DFT results

HSE06 gives W substituting for Mg in MgAl2O4 (Cmcm) (1 in 6) a calculated widest gap near the Fermi level of 4.003 eV, a calculated gap between filled and empty levels of 1.900 eV, a net spin moment of the cell of 2 μB and a largest spin moment on one atom of 1.117 μB.
PET-MAD-S 1.6 (machine-learned potential) predicts that BiIn2Au2 (Cmc2_1, #36) (remark: without LO-TO splitting) has a highest zone-center phonon frequency of 145 cm-1.
r²SCAN+SOC gives Zn on the Ti site in Ti2CaO4 (Cmcm, #63) (1 of 12 replaced) a density of states within about 0.4 eV of the Fermi level of 0.372 states/eV per atom.
PBEsol predicts that a (0 0 1)-oriented MoRh2O6 surface (P4_2/mnm, #136) (18.0 Å thick) has a work function of 4.40 eV.
PBEsol gives Cu5Au6Ni (Immm, #71) a formation energy of -0.03 eV/atom.
r²SCAN gives a (0 1 0)-oriented CrV surface (Imma, #74) (8.1 Å thick) a density of states within about 0.2 eV of the Fermi level of 0.993 states/eV per atom.
HSE06 predicts that a (0 0 1)-oriented PtSbTe surface (P2_13, #198) (13.1 Å thick) has a work function of 4.74 eV.
r²SCAN+rVV10 gives a (1 0 0)-oriented Co2SrGeN surface (Cmcm, #63) (7.8 Å thick) a surface energy of 1.76 J/m2.
TM predicts that a (1 0 0)-oriented SnGe5 surface (Cmc2_1, #36) (12.3 Å slab, dangling bonds saturated with H) (remark: doubtful: it includes the strain energy of another functional's geometry) has a surface energy relative to the bulk and H2 molecules of 0.352 J/m².
PET-OMat-S (machine-learned potential) gives a (0 0 1)-oriented In4Ni4Ca3 surface (I-43m, #217) (3.8 Å thick) a surface energy of 0.97 J/m2.
PBEsol gives PdNb4Ta5 (P4/mmm, #123) a volume of 17.3 Å³/atom.
PBEsol predicts that a (110) film of Pd2Cr3 (around 8 Å in thickness) has a lattice constant a of 3.890 Å, a lattice constant b of 16.69 Å, a mean distance to the nearest neighbour of 2.362 Å and a height between the outermost atoms of 5.867 Å.
r²SCAN gives Ti on the La site (8-fold site) in X1-La2SiO5 (1 of 8 replaced) (remark: doubtful) a calculated widest gap near the Fermi level of 2.561 eV. In the lab, La2SiO5 (P21/c) shows an optical gap of 4.94 eV (undoped, indirect Tauc plot, diffuse reflectance).
PBEsol gives a (0 0 1)-oriented MoSi2 surface (Pnma, #62) (12.5 Å thick) a work function of 3.81 eV. In experiments on MoSi2 (I4/mmm), the work function is 4.73 eV.
vdW-DF2 gives a (10-11)-oriented Ti6ZrSb6 surface (P6/mmm, #191) (4.3 Å thick) (remark: doubtful: it includes the strain energy of another functional's geometry) a surface energy of 0.58 J/m2.
PBEsol predicts that Ir2V (I4_1/amd, #141) has a lowest optical phonon at the zone centre (negative if imaginary) of 63.75 cm⁻¹.
PBEsol predicts that CoCu2 (P-6m2) has a formation energy of 0.11 eV/atom.
r²SCAN+D3(BJ)-ATM gives Ba on the Rb site in Sn2Hg2RbCs3 (Pm, #6) (1 of 4 replaced) (remark: doubtful) a substitution energy of -0.28 eV.
HSE06 predicts that the (10-10) surface of ReO3 (P6/mmm) (9.3 Å film) has a calculated band gap of 0.00 eV. When bulk ReO3 (phase not stated) is measured, the band gap is 0 eV (metallic, no gap).
HISS predicts that Se on the O site (next to 1 Ga and 2 Ta) in wolframite-type TaGaO4 (P2/c, #13) (1 of 16 replaced) (remark: doubtful: the cell isn't fully relaxed) has a calculated widest gap near the Fermi level of 3.677 eV and a calculated gap between filled and empty levels of 3.677 eV. Experimentally, undoped TaGaO4 (P2/c) has a band gap of 4.61 eV (powder, diffuse reflectance).
TPSS gives Y3AlN4 (Pm-3m) (remark: doubtful: it includes the strain energy of another functional's geometry) an energy of mixing from YN and AlN in the Fm-3m structure of 292.2 meV/atom.
PBEsol+DMFT predicts that a (110) film of IrW (thickness ≈ 8 Å, indexed as {100} in the underlying cubic cell, Co substituted for the outermost Ir) has a calculated band gap of 0.00 eV.
HSE06 gives Al2In3As3Sb2 (Imm2, #44) a lattice constant a of 4.334 Å, a lattice constant b of 4.334 Å, a lattice constant c of 30.47 Å, a density of 5.029 g/cm³, a mean distance to the nearest neighbour of 2.611 Å and a shortest distance between two atoms of 2.518 Å.
PBEsol predicts that a (11-20)-oriented A-type Gd2O3 surface (3.7 Å thick) has a surface energy of 1.16 J/m2.
PBEsol gives a (1 1 0)-oriented Ba2GeO2Te2 surface (P2_1/m, #11) (9.3 Å thick) a surface energy of 0.46 J/m2.
PBEsol gives the (100) surface of SrPtGe3 (I4mm) (9.0 Å film) a work function of 4.05 eV.
vdW-DF predicts that Ga on the Ru site in TiSi2-type Al2Ru (1 of 8 replaced) has a calculated gap between filled and empty levels of 0.000 eV.
HLE17 predicts that the (100) surface of Ag3AsSe4 (Pmn21) (4.0 Å film) has an electron affinity of 5.62 eV.
PBEsol predicts that a (100) film of ordered Hg0.5Zn0.5S (with a thickness of about 10 Å, orientation given in the ordered crystal's own axes) has an ionization energy of 5.79 eV.
SevenNet-0 (machine-learned potential) gives Ga3AlNi8Ti2Sc2 (Cm, #8) a shear modulus (Hill average) of 36.14 GPa, a Young's modulus (Hill average) of 99.58 GPa, a highest zone-centre vibration of the computed cell of 327.4 cm⁻¹, an energy of mixing from ScTiNi4Al2 and ScTiNi4Ga2 in the P-6m2 structure of -0.995 meV/atom, a Poisson's ratio (Hill average) of 0.378 and a longitudinal speed of sound in a polycrystal of 5.273 km/s.
PBEsol predicts that a (10-11)-oriented GeSb2Te4 surface (R-3m, #166) (7.3 Å thick) has a surface energy of 0.34 J/m2.
HSE06 gives a neutral Ga monovacancy (next to 3 Au and 7 Cu) in Ga4Cu7Au3 (P-1, #2) (supercell size: 28 atoms) a density of states within about 0.4 eV of the Fermi level of 0.247 states/eV per atom.